Relaxed structures from a DFT study of Nb on Al's site in LaAlO3 (R-3c)

They can include metastable forms and reference structures, such as a clean host or a free molecule. Learned potentials proposed many of the starting structures, and made any amorphous part.

A periodic cell (Al15La16NbO48, charge +2), relaxed in r2SCAN:
80
Lattice="-5.3688 3.0997 8.7405 -5.3688 -3.0997 -8.7405 0 -6.1993 8.7405" pbc="T T T"
La -5.369 -3.097 -5.355
Al -2.685 -1.55 -4.369
O -5.234 -4.643 -3.278
O -6.771 -2.437 -3.276
O -4.091 -2.211 -3.269
Al -5.369 -3.1 -2.186
La -5.355 -6.083 -1.126
O -6.658 -3.972 -1.104
O -3.978 -3.783 -1.097
La -7.96 -1.618 -1.126
O -5.477 -1.559 -1.091
La -2.793 -1.593 -1.126
Al -2.686 -4.65 0.001
Al -5.37 0 0.001
Nb -0.001 0 0.001
O -5.157 -7.707 1.114
O -6.763 -5.567 1.066
O -4.083 -5.272 1.122
O -7.895 -3.117 1.109
La -5.371 -3.101 1.118
O -2.526 -3.066 1.059
O -9.466 -0.971 1.12
O -4.121 -0.894 1.115
O -6.808 -0.651 1.072
O -1.475 -0.603 1.131
Al -5.363 -6.167 2.208
Al -8.03 -1.572 2.208
Al -2.716 -1.56 2.209
O -6.643 -7.125 3.246
O -3.959 -6.833 3.304
La -8.045 -4.638 3.288
O -5.54 -4.648 3.289
La -2.696 -4.646 3.289
O -9.31 -2.464 3.297
O -3.953 -2.479 3.275
O -6.625 -2.188 3.283
O -1.255 -2.191 3.255
O -8.219 0.005 3.259
La -5.366 -0.012 3.287
O -2.852 -0.016 3.31
Al -5.369 -3.1 4.371
Al -0.001 -3.1 4.371
Al -2.685 1.55 4.371
O -7.887 -6.184 5.432
O -1.429 -3.735 5.446
O -6.781 0.632 5.438
La -5.373 -6.19 5.455
O -2.521 -6.205 5.484
O -9.484 -4.01 5.487
O -4.115 -4.013 5.458
O -6.785 -3.722 5.466
La -8.042 -1.555 5.454
O -5.199 -1.552 5.453
La -2.696 -1.561 5.454
O -4.097 0.925 5.497
Al -8.023 -4.64 6.533
Al -2.711 -4.628 6.534
Al -5.377 -0.033 6.535
O -9.264 -5.597 7.611
O -6.618 -5.306 7.627
O -1.273 -5.228 7.623
La -5.368 -3.099 7.623
O -2.844 -3.083 7.633
O -6.657 -0.928 7.621
O -5.582 1.508 7.629
O -3.932 -5.548 7.671
O -8.212 -3.134 7.684
O -3.975 -0.632 7.676
Al -2.686 -1.55 8.742
O -5.262 -4.641 9.833
O -6.761 -2.417 9.839
O -4.081 -2.229 9.846
La -7.948 -4.605 9.868
La -2.778 -4.58 9.867
La -5.383 -0.118 9.869
Al -5.37 -3.1 10.929
O -6.647 -3.99 12.011
O -3.968 -3.763 12.018
O -5.506 -1.557 12.021
La -5.371 -3.102 14.098

A periodic cell (Al15La16NbO48, atomic moments summing to 1.7 μB), relaxed in r2SCAN:
80
Lattice="-5.3688 3.0997 8.7405 -5.3688 -3.0997 -8.7405 0 -6.1993 8.7405" pbc="T T T"
La -5.385 -3.09 -5.478
Al -2.685 -1.55 -4.369
O -5.233 -4.641 -3.283
O -6.758 -2.432 -3.293
O -4.076 -2.211 -3.27
Al -5.357 -3.092 -2.199
La -5.37 -6.117 -1.095
O -6.656 -3.968 -1.114
O -3.969 -3.766 -1.094
La -7.991 -1.613 -1.097
La -2.713 -1.561 -1.087
O -5.489 -1.55 -1.101
Al -2.685 -4.65 0.001
Al -5.37 0 0.001
Nb 0 -0.001 0.001
O -6.774 -5.571 1.044
O -2.499 -3.065 1.047
O -5.115 -7.61 1.146
O -4.079 -5.214 1.15
O -7.836 -3.161 1.145
La -5.366 -3.095 1.106
O -9.426 -1.125 1.099
O -4.156 -0.919 1.13
O -6.811 -0.65 1.059
O -1.55 -0.58 1.168
Al -5.366 -6.149 2.21
Al -8.03 -1.583 2.203
Al -2.719 -1.559 2.209
O -6.663 -7.121 3.233
O -1.242 -2.189 3.247
O -8.253 0.023 3.226
La -8.069 -4.661 3.289
La -2.669 -4.657 3.288
O -5.59 -4.633 3.281
O -9.281 -2.487 3.327
O -3.937 -2.511 3.271
O -6.609 -2.142 3.296
La -5.371 0.02 3.28
O -2.882 -0.03 3.338
O -3.967 -6.779 3.358
Al -5.369 -3.1 4.372
Al -0.001 -3.1 4.371
Al -2.685 1.549 4.371
O -7.858 -6.171 5.404
O -4.13 -4.059 5.446
O -1.459 -3.712 5.415
O -6.772 0.58 5.385
La -5.371 -6.219 5.461
O -2.488 -6.223 5.517
O -9.497 -4.011 5.495
O -6.802 -3.689 5.47
O -5.149 -1.566 5.461
La -8.07 -1.544 5.454
La -2.674 -1.538 5.453
O -4.077 0.923 5.508
Al -8.02 -4.641 6.533
Al -2.709 -4.617 6.54
Al -5.373 -0.05 6.533
O -9.189 -5.62 7.574
O -6.583 -5.281 7.611
O -1.313 -5.074 7.645
La -5.372 -3.106 7.635
O -2.902 -3.039 7.598
O -6.66 -0.986 7.593
O -5.624 1.411 7.597
O -3.928 -5.551 7.683
O -8.239 -3.135 7.695
O -3.965 -0.628 7.698
Al -2.685 -1.55 8.741
O -5.249 -4.65 9.843
La -8.023 -4.64 9.831
La -2.748 -4.588 9.84
O -6.769 -2.433 9.835
La -5.367 -0.082 9.837
O -4.083 -2.232 9.855
Al -5.382 -3.108 10.941
O -6.663 -3.989 12.013
O -3.982 -3.768 12.036
O -5.508 -1.559 12.025
La -5.357 -3.108 14.222

A periodic cell (Al15La16NbO48, charge -2), relaxed in r2SCAN with forces of up to 0.14 eV/Å left:
80
Lattice="-5.3688 3.0997 8.7405 -5.3688 -3.0997 -8.7405 0 -6.1993 8.7405" pbc="T T T"
La -5.394 -3.104 -5.678
O -5.221 -4.6 -3.388
O -6.69 -2.346 -3.326
O -3.987 -2.201 -3.173
Al -5.35 -3.118 -2.239
O -6.715 -4.004 -1.223
La -5.399 -6.208 -1.058
O -4.037 -3.876 -1.093
La -7.966 -1.606 -1.099
La -2.743 -1.501 -1.073
O -5.474 -1.623 -1.044
O -2.523 -3.006 0.944
O -5.163 -7.519 1.012
O -6.714 -5.453 1.035
O -7.832 -3.101 1.046
O -9.154 -0.897 0.987
La -5.354 -3.102 1.078
O -4.103 -0.825 1.083
O -4.008 -5.194 1.241
O -6.644 -0.653 1.199
O -1.619 -0.532 1.169
Al -5.369 -6.147 2.197
Al -7.988 -1.582 2.189
Al -2.743 -1.557 2.182
O -6.739 -7.124 3.132
O -9.38 -2.478 3.166
O -4.025 -2.515 3.15
O -1.338 -2.285 3.25
O -4.036 -6.904 3.325
La -8.08 -4.672 3.274
La -2.646 -4.665 3.284
O -6.698 -2.263 3.329
O -8.204 -0.042 3.313
La -5.375 0.036 3.281
O -5.581 -4.7 3.357
O -2.896 -0.078 3.395
Al -5.37 -3.101 4.361
O -7.841 -6.123 5.33
La -5.358 -6.236 5.434
O -2.531 -6.159 5.407
O -4.041 -3.934 5.396
La -8.093 -1.535 5.441
O -5.153 -1.501 5.364
La -2.648 -1.53 5.446
O -6.699 0.704 5.391
O -9.398 -3.913 5.468
O -6.712 -3.685 5.574
O -1.357 -3.72 5.553
O -3.998 0.923 5.589
Al -7.996 -4.644 6.539
Al -2.747 -4.618 6.531
Al -5.368 -0.053 6.523
O -4.09 -5.544 7.524
O -6.729 -1.006 7.479
O -9.122 -5.668 7.552
O -6.634 -5.377 7.636
La -5.39 -3.097 7.65
O -1.58 -5.302 7.732
O -2.906 -3.1 7.675
O -4.021 -0.748 7.682
O -5.577 1.318 7.707
O -8.217 -3.195 7.777
Al -5.368 -6.199 8.731
Al -8.052 -1.551 8.73
Al -2.683 -1.55 8.73
Nb -5.371 3.096 8.732
La -7.994 -4.7 9.79
O -5.262 -4.577 9.765
La -2.769 -4.592 9.826
O -6.702 -2.324 9.817
La -5.338 0.008 9.775
O -4.021 -2.195 9.944
Al -5.386 -3.081 10.96
O -6.749 -3.998 11.892
O -4.049 -3.853 12.049
O -5.515 -1.598 12.109
Al -8.053 -4.65 13.1
Al -2.683 -4.649 13.1
Al -5.368 0.001 13.1
La -5.344 -3.094 14.397

A periodic cell (Al15La16NbO48, charge -2, atomic moments summing to 1.8 μB), relaxed in r2SCAN with forces of up to 0.25 eV/Å left:
80
Lattice="-5.3688 3.0997 8.7405 -5.3688 -3.0997 -8.7405 0 -6.1993 8.7405" pbc="T T T"
La -5.372 -3.106 -5.455
Al -2.685 -1.55 -4.369
O -5.237 -4.582 -3.362
O -6.689 -2.332 -3.303
O -4.011 -2.198 -3.164
Al -5.366 -3.1 -2.183
O -6.721 -4 -1.202
La -5.384 -6.204 -1.09
O -4.041 -3.864 -1.067
La -8.051 -1.551 -1.076
La -2.692 -1.534 -1.101
O -5.502 -1.613 -1.013
Al -2.685 -4.65 0.001
Al -5.369 0 0.001
Nb -0.001 -0.001 0.001
O -5.112 -7.497 1.016
O -7.867 -3.084 1.043
O -2.492 -3 0.959
O -6.705 -5.44 1.057
La -5.366 -3.094 1.075
O -9.243 -0.894 1.105
O -4.018 -0.781 1.063
O -6.65 -0.659 1.226
O -4 -5.169 1.266
O -1.435 -0.576 1.396
Al -5.363 -6.154 2.207
Al -8.008 -1.58 2.218
Al -2.718 -1.56 2.219
O -6.729 -7.165 3.125
O -4.054 -2.506 3.127
O -9.404 -2.472 3.186
O -4.04 -6.936 3.334
La -8.067 -4.655 3.265
La -2.665 -4.647 3.283
O -6.722 -2.305 3.336
O -1.371 -2.333 3.322
La -5.372 0.012 3.287
O -5.567 -4.722 3.389
O -8.193 -0.056 3.366
O -2.91 -0.097 3.454
Al -5.37 -3.1 4.37
Al -0.001 -3.1 4.371
Al -2.686 1.55 4.371
O -7.827 -6.103 5.29
O -2.544 -6.144 5.377
O -9.368 -3.868 5.42
O -4.018 -3.893 5.407
O -5.172 -1.479 5.352
O -6.699 0.736 5.408
La -5.363 -6.211 5.455
La -8.076 -1.554 5.461
La -2.671 -1.545 5.477
O -6.684 -3.695 5.616
O -1.335 -3.73 5.556
O -4.009 0.965 5.618
Al -8.021 -4.64 6.524
Al -2.732 -4.62 6.523
Al -5.376 -0.047 6.534
O -9.304 -5.625 7.345
O -4.09 -5.538 7.517
O -6.74 -1.029 7.475
O -1.497 -5.307 7.636
O -6.721 -5.419 7.678
La -5.375 -3.102 7.67
O -2.873 -3.116 7.699
O -4.034 -0.759 7.685
O -5.628 1.297 7.724
O -8.248 -3.199 7.784
Al -2.685 -1.55 8.741
La -8.051 -4.665 9.841
O -5.239 -4.586 9.755
La -2.689 -4.649 9.819
O -6.699 -2.337 9.812
La -5.355 0.004 9.83
O -4.018 -2.199 9.945
Al -5.373 -3.1 10.926
O -6.729 -4.003 11.906
O -4.049 -3.867 12.046
O -5.502 -1.618 12.105
La -5.365 -3.096 14.197

A periodic cell (Al15La16NbO48, charge -4), relaxed in r2SCAN with forces of up to 0.12 eV/Å left:
80
Lattice="-5.3688 3.0997 8.7405 -5.3688 -3.0997 -8.7405 0 -6.1993 8.7405" pbc="T T T"
La -5.42 -3.105 -5.441
O -5.28 -4.586 -3.355
O -6.687 -2.292 -3.246
O -4.011 -2.225 -3.21
Al -5.321 -3.091 -2.164
La -5.405 -6.247 -1.12
O -6.683 -3.967 -1.148
O -4.006 -3.914 -1.111
La -8.087 -1.605 -1.112
O -5.424 -1.618 -0.997
La -2.437 -1.381 -1.016
Al -5.367 -0.008 -0.003
Nb -0.004 -0.003 0.003
O -5.551 -7.487 1.038
O -7.975 -3.081 1.007
La -5.367 -3.084 1.046
O -2.564 -3.005 0.974
O -6.72 -0.701 1.15
O -4.047 -0.745 1.144
O -6.754 -5.304 1.186
O -4.05 -5.245 1.202
O -9.392 -1.002 1.237
O -1.404 -0.601 1.427
Al -5.406 -6.143 2.225
Al -8.022 -1.618 2.224
Al -2.714 -1.565 2.232
O -6.745 -7.068 3.243
O -4.056 -7.034 3.239
La -2.652 -4.673 3.244
O -4.016 -2.504 3.18
O -6.681 -2.383 3.234
La -5.387 0.037 3.245
La -8.078 -4.676 3.263
O -9.338 -2.504 3.276
O -1.335 -2.363 3.273
O -5.445 -4.748 3.444
O -8.101 -0.1 3.393
O -2.821 -0.103 3.448
Al -5.371 -3.106 4.368
Al -8.058 1.544 4.362
Al -2.686 1.543 4.369
O -7.924 -6.11 5.29
O -2.653 -6.111 5.326
O -5.291 -1.466 5.293
La -5.354 -6.25 5.487
O -9.408 -3.858 5.461
O -4.065 -3.823 5.509
O -1.406 -3.708 5.451
La -8.09 -1.543 5.485
La -2.658 -1.537 5.471
O -6.694 0.814 5.483
O -3.997 0.86 5.498
O -6.726 -3.708 5.555
Al -8.026 -4.651 6.505
Al -2.716 -4.598 6.504
Al -5.338 -0.068 6.507
O -9.325 -5.62 7.322
O -1.324 -5.24 7.446
O -6.693 -0.965 7.527
O -6.681 -5.467 7.587
O -4.005 -5.516 7.587
O -3.988 -0.897 7.559
La -5.377 -3.13 7.692
O -2.753 -3.138 7.732
O -5.23 1.295 7.677
O -8.175 -3.207 7.755
Al -8.053 -1.558 8.737
Al -2.683 -1.558 8.739
La -8.332 -4.842 9.749
O -5.309 -4.598 9.731
O -6.73 -2.296 9.844
La -5.336 0.032 9.85
La -2.655 -4.61 9.851
O -4.056 -2.248 9.882
Al -5.42 -3.124 10.897
O -6.732 -3.989 11.941
O -4.054 -3.922 11.983
O -5.454 -1.631 12.089
Al -5.371 -0.009 13.106
La -5.323 -3.111 14.173

A periodic cell (Al15La16NbO48, charge -4, atomic moments summing to 1.6 μB), relaxed in r2SCAN with forces of up to 0.22 eV/Å left:
80
Lattice="-5.3688 3.0997 8.7405 -5.3688 -3.0997 -8.7405 0 -6.1993 8.7405" pbc="T T T"
La -5.377 -3.057 -5.458
Al -2.686 -1.55 -4.369
O -4.143 -2.284 -3.369
O -5.372 -4.664 -3.27
O -6.813 -2.402 -3.174
Al -5.355 -3.132 -2.168
O -3.891 -3.8 -1.185
La -8.039 -1.551 -1.113
O -5.347 -1.565 -1.085
La -2.628 -1.51 -1.103
La -5.404 -6.364 -1.021
O -6.589 -3.945 -0.983
Al -2.685 -4.649 0.001
Al -5.37 0 0.001
Nb -0.003 -0.001 0.001
O -4.143 -5.34 1.016
O -6.862 -0.678 0.953
O -1.715 -0.641 1.032
O -8.062 -3.09 1.086
La -5.368 -3.106 1.06
O -2.702 -3.093 1.092
O -6.846 -5.453 1.224
O -5.408 -7.666 1.301
O -4.263 -0.872 1.271
O -9.438 -0.84 1.421
Al -5.377 -6.148 2.243
Al -8.006 -1.56 2.232
Al -2.734 -1.552 2.214
O -6.533 -2.249 3.135
O -1.173 -2.206 3.144
O -3.902 -6.887 3.218
La -2.66 -4.652 3.247
La -8.088 -4.654 3.277
O -5.348 -4.632 3.294
O -7.978 -0.003 3.323
La -5.384 0.024 3.265
O -2.684 0.011 3.303
O -6.61 -6.987 3.44
O -3.861 -2.415 3.427
O -9.196 -2.438 3.465
Al -5.37 -3.1 4.371
Al -0.001 -3.1 4.371
Al -2.686 1.549 4.372
O -6.879 -3.785 5.316
O -1.544 -3.762 5.276
O -4.129 0.785 5.302
O -8.055 -6.212 5.442
O -2.761 -6.197 5.419
O -5.392 -1.567 5.447
La -5.355 -6.222 5.477
La -8.079 -1.549 5.497
La -2.65 -1.547 5.469
O -6.837 0.688 5.525
O -9.566 -3.994 5.598
O -4.207 -3.948 5.608
Al -8.006 -4.648 6.529
Al -2.734 -4.64 6.509
Al -5.362 -0.052 6.5
O -1.302 -5.363 7.316
O -5.326 1.467 7.44
O -6.478 -5.327 7.472
O -3.892 -0.748 7.519
O -9.027 -5.555 7.712
O -8.037 -3.106 7.651
La -5.373 -3.092 7.681
O -2.678 -3.112 7.658
O -6.596 -0.858 7.727
O -3.878 -5.52 7.79
Al -2.684 -1.551 8.741
O -4.149 -2.254 9.726
La -8.111 -4.688 9.847
O -5.392 -4.634 9.827
La -5.335 0.161 9.763
La -2.7 -4.648 9.857
O -6.847 -2.398 9.928
Al -5.383 -3.068 10.911
O -3.925 -3.798 11.916
O -5.366 -1.534 12.01
O -6.597 -3.917 12.111
La -5.359 -3.144 14.197

A periodic cell (Al15La16NbO48, charge -3, atomic moments summing to 1 μB), relaxed in r2SCAN with forces of up to 0.15 eV/Å left:
80
Lattice="-5.3688 3.0997 8.7405 -5.3688 -3.0997 -8.7405 0 -6.1993 8.7405" pbc="T T T"
La -5.398 -3.122 -5.436
O -5.268 -4.58 -3.369
O -6.705 -2.308 -3.251
O -4.021 -2.205 -3.203
Al -5.337 -3.088 -2.173
O -6.684 -4.006 -1.174
La -5.401 -6.201 -1.133
O -4.008 -3.904 -1.117
La -8.077 -1.593 -1.095
La -2.521 -1.438 -1.058
O -5.456 -1.629 -0.989
Al -5.368 -0.007 -0.003
Nb -0.005 -0.003 0.007
O -2.518 -2.989 0.947
O -5.413 -7.432 0.965
O -7.958 -3.057 0.98
La -5.365 -3.081 1.054
O -4.063 -0.765 1.14
O -6.752 -5.316 1.177
O -4.04 -5.186 1.228
O -9.354 -0.94 1.241
O -6.709 -0.676 1.17
O -1.453 -0.552 1.415
Al -5.39 -6.139 2.218
Al -8.012 -1.611 2.225
Al -2.719 -1.564 2.225
O -6.73 -7.141 3.181
O -4.041 -7.03 3.23
La -2.668 -4.678 3.249
O -4.008 -2.539 3.163
O -6.671 -2.383 3.232
La -5.39 0.037 3.244
La -8.06 -4.671 3.263
O -9.339 -2.52 3.257
O -1.319 -2.354 3.254
O -8.111 -0.108 3.411
O -5.48 -4.765 3.465
O -2.865 -0.123 3.477
Al -5.369 -3.107 4.369
Al -8.057 1.542 4.361
Al -2.687 1.542 4.367
O -7.884 -6.093 5.262
O -2.641 -6.106 5.309
O -5.258 -1.448 5.274
La -5.354 -6.252 5.487
O -9.424 -3.865 5.48
O -4.07 -3.829 5.509
O -1.404 -3.694 5.475
La -8.072 -1.537 5.48
La -2.685 -1.543 5.47
O -6.706 0.811 5.492
O -6.734 -3.676 5.569
O -4.013 0.93 5.554
Al -8.022 -4.65 6.511
Al -2.726 -4.608 6.506
Al -5.353 -0.07 6.515
O -9.286 -5.657 7.338
O -1.372 -5.3 7.463
O -6.7 -1.021 7.505
O -6.671 -5.45 7.59
O -4.021 -5.545 7.565
O -3.99 -0.885 7.566
La -5.375 -3.135 7.68
O -5.352 1.243 7.749
O -8.218 -3.22 7.783
O -2.769 -3.16 7.758
Al -8.054 -1.557 8.737
Al -2.685 -1.556 8.739
O -5.278 -4.584 9.72
La -8.236 -4.791 9.78
La -2.661 -4.619 9.833
O -6.729 -2.304 9.848
O -4.056 -2.208 9.906
La -5.334 -0.01 9.859
Al -5.405 -3.127 10.905
O -6.721 -4.009 11.933
O -4.038 -3.906 11.986
O -5.471 -1.638 12.104
Al -5.371 -0.01 13.106
La -5.346 -3.098 14.173

A periodic cell (Al15La16NbO48, charge -3, atomic moments summing to 2.4 μB), relaxed in r2SCAN with forces of up to 0.14 eV/Å left:
80
Lattice="-5.3688 3.0997 8.7405 -5.3688 -3.0997 -8.7405 0 -6.1993 8.7405" pbc="T T T"
La -5.359 -3.11 -5.472
O -5.255 -4.579 -3.384
O -6.706 -2.326 -3.281
O -4.023 -2.2 -3.175
Al -5.369 -3.108 -2.189
O -6.712 -4.02 -1.199
La -5.388 -6.214 -1.105
O -4.034 -3.894 -1.098
La -8.053 -1.557 -1.082
La -2.684 -1.534 -1.106
O -5.485 -1.635 -0.999
Al -5.371 -0.007 -0.004
O -2.515 -2.998 0.939
O -5.153 -7.48 0.99
O -7.911 -3.059 1.001
O -6.716 -5.403 1.098
La -5.369 -3.098 1.07
O -4.038 -0.774 1.089
O -9.259 -0.836 1.182
O -6.663 -0.66 1.211
O -4.007 -5.179 1.253
O -1.458 -0.579 1.377
Al -5.363 -6.157 2.207
Al -8.003 -1.585 2.221
Al -2.723 -1.567 2.216
O -6.718 -7.176 3.131
O -4.041 -2.524 3.136
O -9.383 -2.49 3.199
O -4.03 -6.987 3.286
La -8.063 -4.668 3.261
La -2.669 -4.657 3.27
O -6.704 -2.357 3.287
O -1.355 -2.353 3.285
La -5.376 0.015 3.271
O -5.529 -4.749 3.42
O -8.14 -0.091 3.411
O -2.894 -0.114 3.462
Al -5.37 -3.106 4.367
Al -8.055 1.542 4.366
Al -2.686 1.543 4.366
O -7.848 -6.1 5.27
O -2.602 -6.124 5.324
O -5.213 -1.463 5.311
O -9.385 -3.86 5.447
O -4.037 -3.858 5.446
O -6.71 0.775 5.447
La -5.369 -6.229 5.459
O -1.358 -3.724 5.533
La -8.073 -1.557 5.462
La -2.678 -1.547 5.472
O -6.7 -3.689 5.596
O -4.023 0.962 5.599
Al -8.018 -4.646 6.516
Al -2.738 -4.628 6.512
Al -5.378 -0.056 6.526
O -9.282 -5.636 7.354
O -4.078 -5.555 7.521
O -6.734 -1.036 7.479
O -6.703 -5.439 7.643
O -1.483 -5.379 7.552
O -4.025 -0.811 7.634
O -2.829 -3.156 7.732
La -5.37 -3.115 7.662
O -5.587 1.266 7.743
O -8.226 -3.217 7.794
Al -8.055 -1.557 8.736
Al -2.686 -1.557 8.736
Nb -5.37 3.092 8.736
O -5.256 -4.579 9.73
La -8.055 -4.682 9.842
La -2.689 -4.659 9.815
O -6.707 -2.32 9.83
La -5.353 -0.003 9.837
O -4.03 -2.195 9.931
Al -5.372 -3.106 10.921
O -6.718 -4.013 11.909
O -4.036 -3.889 12.014
O -5.486 -1.635 12.115
Al -5.37 -0.007 13.106
La -5.382 -3.101 14.204

A periodic cell (Al15La16NbO48, charge -1, atomic moments summing to 2.4 μB), relaxed in r2SCAN:
80
Lattice="-5.3688 3.0997 8.7405 -5.3688 -3.0997 -8.7405 0 -6.1993 8.7405" pbc="T T T"
La -5.377 -3.091 -5.504
Al -2.685 -1.55 -4.369
O -5.238 -4.65 -3.271
O -6.758 -2.432 -3.29
O -4.075 -2.222 -3.262
Al -5.367 -3.099 -2.189
La -5.369 -6.172 -1.086
O -6.659 -3.979 -1.107
O -3.975 -3.764 -1.082
La -8.032 -1.565 -1.079
O -5.498 -1.551 -1.097
La -2.706 -1.556 -1.08
Al -2.685 -4.649 0.001
Al -5.37 0 0.001
Nb -0.001 0 0.001
O -6.764 -5.595 1.031
La -5.366 -3.104 1.097
O -2.502 -3.071 1.051
O -4.179 -0.932 1.141
O -6.81 -0.643 1.059
O -5.064 -7.626 1.214
O -4.071 -5.215 1.16
O -7.823 -3.171 1.162
O -9.412 -1.126 1.155
O -1.609 -0.574 1.196
Al -5.361 -6.152 2.221
Al -8.019 -1.582 2.217
Al -2.729 -1.564 2.219
O -6.666 -7.128 3.235
O -1.236 -2.185 3.249
O -8.25 0.034 3.23
La -8.083 -4.672 3.283
La -2.654 -4.66 3.282
O -5.609 -4.629 3.273
O -3.932 -2.526 3.276
O -6.596 -2.125 3.3
La -5.374 0.035 3.276
O -3.968 -6.757 3.389
O -9.262 -2.489 3.355
O -2.903 -0.039 3.36
Al -5.369 -3.1 4.372
Al -0.001 -3.1 4.371
Al -2.685 1.549 4.371
O -7.838 -6.16 5.381
O -4.143 -4.076 5.443
O -1.477 -3.709 5.388
O -6.771 0.558 5.354
La -5.367 -6.236 5.467
O -2.491 -6.234 5.513
O -9.504 -4.015 5.493
O -6.807 -3.674 5.465
O -5.13 -1.57 5.47
La -8.085 -1.539 5.459
La -2.659 -1.526 5.457
O -4.075 0.929 5.507
Al -8.01 -4.636 6.523
Al -2.72 -4.618 6.525
Al -5.378 -0.047 6.521
O -9.131 -5.625 7.545
O -5.674 1.427 7.529
O -6.56 -5.268 7.601
O -1.327 -5.074 7.588
La -5.372 -3.098 7.646
O -2.915 -3.029 7.579
O -6.667 -0.985 7.583
O -3.929 -5.558 7.683
O -8.236 -3.129 7.691
O -3.975 -0.605 7.712
Al -2.685 -1.55 8.741
La -8.031 -4.644 9.824
O -5.24 -4.649 9.84
La -2.707 -4.635 9.822
O -6.764 -2.434 9.824
O -4.081 -2.221 9.848
La -5.368 -0.028 9.829
Al -5.372 -3.101 10.931
O -6.664 -3.978 12.005
O -3.982 -3.768 12.033
O -5.502 -1.55 12.013
La -5.365 -3.108 14.248

A periodic cell (Al15La16NbO48, charge +1, atomic moments summing to 0.8 μB), relaxed in r2SCAN with forces of up to 0.18 eV/Å left:
80
Lattice="-5.3688 3.0997 8.7405 -5.3688 -3.0997 -8.7405 0 -6.1993 8.7405" pbc="T T T"
La -5.37 -3.095 -5.438
Al -8.052 -1.549 -4.371
O -5.236 -4.637 -3.297
O -6.762 -2.426 -3.289
O -4.083 -2.21 -3.275
Al -5.366 -3.099 -2.207
La -5.356 -6.091 -1.11
O -6.659 -3.972 -1.119
O -3.976 -3.786 -1.107
La -7.967 -1.612 -1.109
O -5.476 -1.56 -1.096
La -2.777 -1.587 -1.111
Al -8.052 -4.649 -0.001
Nb -10.736 0.001 -0.001
O -6.76 -5.568 1.049
O -2.517 -3.06 1.037
O -5.112 -7.637 1.095
O -4.073 -5.229 1.143
O -7.859 -3.136 1.119
La -5.369 -3.101 1.111
O -9.426 -1.036 1.098
O -4.152 -0.906 1.131
O -6.805 -0.646 1.061
O -1.547 -0.593 1.124
Al -5.358 -6.157 2.201
Al -8.022 -1.577 2.201
Al -2.721 -1.56 2.202
O -6.648 -7.131 3.225
O -1.248 -2.195 3.239
O -8.225 0.01 3.244
O -3.96 -6.814 3.319
La -2.676 -4.652 3.29
La -8.055 -4.648 3.288
O -5.566 -4.647 3.291
O -9.295 -2.476 3.301
O -3.942 -2.503 3.269
O -6.611 -2.166 3.284
La -5.368 0.009 3.29
O -2.866 -0.028 3.328
Al -10.736 -3.099 4.37
Al -5.367 -3.099 4.369
Al -8.051 1.55 4.369
O -7.868 -6.17 5.41
O -1.44 -3.722 5.438
O -5.168 -1.552 5.45
La -8.06 -1.545 5.445
O -6.775 0.616 5.421
La -5.368 -6.206 5.451
O -2.509 -6.207 5.494
O -9.487 -4.003 5.501
O -4.123 -4.031 5.455
O -6.791 -3.694 5.47
La -2.677 -1.548 5.452
O -4.086 0.932 5.514
Al -8.012 -4.638 6.537
Al -2.712 -4.621 6.539
Al -5.377 -0.041 6.539
O -9.187 -5.603 7.615
O -6.582 -5.292 7.609
O -1.308 -5.162 7.641
La -5.365 -3.099 7.629
O -2.875 -3.062 7.619
O -6.662 -0.969 7.596
O -5.622 1.438 7.645
O -3.928 -5.553 7.677
O -8.218 -3.137 7.701
O -3.975 -0.631 7.69
Al -5.367 -6.198 8.74
Al -8.052 -1.549 8.74
La -7.955 -4.61 9.85
O -5.257 -4.639 9.836
La -2.769 -4.585 9.846
O -6.757 -2.412 9.845
O -4.075 -2.225 9.859
La -5.379 -0.107 9.851
Al -5.368 -3.099 10.946
O -6.651 -3.987 12.014
O -3.972 -3.771 12.028
O -5.498 -1.561 12.037
La -5.364 -3.105 14.18
